Calculated properties

formula  space group  case  functional  result  experiment
Hf₂TiO₆  No. 21  -  DFT-PBEsol  VRH shear modulus G 8.92 GPa; VRH Young's modulus 25.75 GPa; Voigt-Reuss-Hill Poisson ratio ν_VRH 0.443; longitudinal sound speed in the polycrystalline material 4.619 km/s; polycrystalline transverse sound velocity 1.482 km/s  -
FeSi-type RuSi  P213  -  SevenNet-l3i5 (machine-learned potential)  VRH shear modulus G 57.76 GPa; VRH Young's modulus 150.2 GPa; elastic modulus C11 158.6 GPa; elastic modulus C12 108.3 GPa; elastic modulus C44 99.78 GPa; Voigt-Reuss-Hill Poisson ratio ν_VRH 0.300  -
Ag₃Cd₂Eu  No. 65  -  SevenNet-0 (machine-learned potential)  VRH shear modulus G 19.07 GPa; VRH Young's modulus 51.81 GPa; Voigt-Reuss-Hill Poisson ratio ν_VRH 0.358; longitudinal sound speed in the polycrystalline material 3.226 km/s; polycrystalline transverse sound velocity 1.517 km/s; ΘD (elastic) 177.8 K  -
B2 AlPt  No. 221  -  MEAM (force field)  VRH shear modulus G 67.94 GPa; VRH Young's modulus 186.4 GPa; structural energy difference relative to the P213 form -202.1 meV atom⁻¹; Voigt-Reuss-Hill Poisson ratio ν_VRH 0.372  -
Cu4In3Sn  Pmm2  -  PET-OMat-S (machine-learned potential)  VRH shear modulus G 27.03 GPa; VRH Young's modulus 71.55 GPa; Voigt-Reuss-Hill Poisson ratio ν_VRH 0.324; longitudinal sound speed in the polycrystalline material 3.564 km/s; polycrystalline transverse sound velocity 1.820 km/s; ΘD (elastic) 230.6 K  -
W6PtPd  P4/mmm  -  PET-OMat-S (machine-learned potential)  VRH shear modulus G 98.45 GPa; VRH Young's modulus 261.8 GPa; elastic modulus C11 314.1 GPa; elastic modulus C12 225.0 GPa; elastic modulus C13 227.2 GPa; elastic modulus C33 314.1 GPa  -
In4PAs2Sb  P3m1  -  MACE-MPA-0+D3(BJ) (machine-learned potential)  VRH shear modulus G 20.14 GPa; VRH Young's modulus 53.90 GPa; elastic modulus C11 81.99 GPa; elastic modulus C12 47.30 GPa; elastic modulus C13 34.00 GPa; elastic modulus C33 106.1 GPa  -
In₂ZnLu₂Li  No. 187  -  PET-OMat-S (machine-learned potential)  VRH shear modulus G 29.16 GPa; VRH Young's modulus 74.19 GPa; elastic modulus C11 101.6 GPa; elastic modulus C12 30.84 GPa; elastic modulus C13 37.79 GPa; elastic modulus C33 75.39 GPa  -
diamond cubic Sn  -  -  PET-MAD-S 1.6 (machine-learned potential)  VRH shear modulus G 19.09 GPa; VRH Young's modulus 49.07 GPa; elastic modulus C11 54.60 GPa; elastic modulus C12 29.81 GPa; elastic modulus C44 25.50 GPa; Voigt-Reuss-Hill Poisson ratio ν_VRH 0.285  C11 = 69 GPa (gray tin, 300 K), C12 = 29 GPa (diamond), C44 = 36.2 GPa (inelastic neutron scattering); Sn (I41/amd): shear modulus = 18 GPa, Poisson's ratio = 0.33 (293 K, annealed); Sn (β, I41/amd): Young's modulus = 50 GPa (298 K)
MgGeO₃  No. 155  -  rigid-ion Morse (force field)  VRH shear modulus G 96.56 GPa; VRH Young's modulus 249.0 GPa; elastic modulus C11 326.6 GPa; elastic modulus C12 139.2 GPa; elastic modulus C13 110.8 GPa; elastic modulus C33 401.5 GPa  -
Al₂GaScO₆  No. 155  R32 configuration, 75% heteroatomic pairs  SevenNet-l3i5 (machine-learned potential)  VRH shear modulus G 96.69 GPa; VRH Young's modulus 251.1 GPa; Γ-point frequency of the computational cell's topmost phonon branch 713.7 cm-1; configurational energy (R3 ordering taken as zero) -0.601 meV atom⁻¹; Voigt-Reuss-Hill Poisson ratio ν_VRH 0.299; longitudinal sound speed in the polycrystalline material 8.693 km/s  -
Fe₂Mn  No. 164  -  PET-OMat-S (machine-learned potential)  VRH shear modulus G 55.77 GPa; VRH Young's modulus 130.9 GPa; elastic modulus C11 195.8 GPa; elastic modulus C12 29.79 GPa; elastic modulus C13 -20.85 GPa; elastic modulus C33 234.7 GPa  -
Zr₂HfSiO₈  No. 47  -  MACE-MPA-0 (machine-learned potential)  VRH shear modulus G 64.55 GPa; VRH Young's modulus 175.6 GPa; Voigt-Reuss-Hill Poisson ratio ν_VRH 0.360; longitudinal sound speed in the polycrystalline material 7.016 km/s; polycrystalline transverse sound velocity 3.280 km/s; ΘD (elastic) 481.3 K  -
CuMgO₂  No. 31  -  MACE-MPA-0 (machine-learned potential)  VRH shear modulus G 28.31 GPa; VRH Young's modulus 78.75 GPa  -
Cu  -  -  SevenNet-l3i5 (machine-learned potential)  VRH shear modulus G 40.26 GPa; VRH Young's modulus 111.2 GPa; elastic modulus C11 182.6 GPa; elastic modulus C12 141.8 GPa; elastic modulus C44 63.27 GPa; Voigt-Reuss-Hill Poisson ratio ν_VRH 0.381  shear modulus = 48.3 GPa (fcc), Young's modulus = 130 GPa (fcc), C11 = 168 GPa (single crystal, 300 K), C12 = 122.1 GPa (single crystal, 298 K), C44 = 75.3 GPa, Poisson's ratio = 0.36 (298 K)
Co₆WAl  No. 187  -  PET-OMat-S (machine-learned potential)  VRH shear modulus G 88.68 GPa; VRH Young's modulus 230.7 GPa; elastic modulus C11 319.3 GPa; elastic modulus C12 151.6 GPa; elastic modulus C13 106.7 GPa; elastic modulus C33 369.2 GPa  -